Calculated properties

Compound; Symmetry; System; Functional; Volume [Å³ per atom]; experimental value
Cs6Sb2Se7; R3; -; r2SCAN+rVV10; 42.0; -
La3Au2Sb3; P-6m2; -; r2SCAN+rVV10; 29.0; -
ordered BaGe0.5Si0.5O3; Cm; -; r2SCAN+rVV10; 16.4; -
LiNiO2; C2/m; -; r2SCAN+U; 8.4; -
Cd3SbI3; Pm; -; r2SCAN+rVV10; 39.8; -
Bi2BrF5; Pm; -; r2SCAN+rVV10; 16.1; -
Cs2MgI2Cl2; I4/mmm; -; r2SCAN+rVV10; 36.1; -
LuYC2OBr2; Cm; NM calculation; r2SCAN+rVV10; 20.0; -
SiO2; Pna21; -; DFT (r2SCAN); 17.2; SiO2 (P3221): volume = 12.58 Å³/atom (298 K, diffraction)
SrZn2Sn2; I4/mmm; -; DFT-PBEsol; 23.6; -
Sn2NbS2; R3m; -; DFT (r2SCAN); 22.2; -
NbN2; P-6m2; -; DFT (r2SCAN); 10.6; -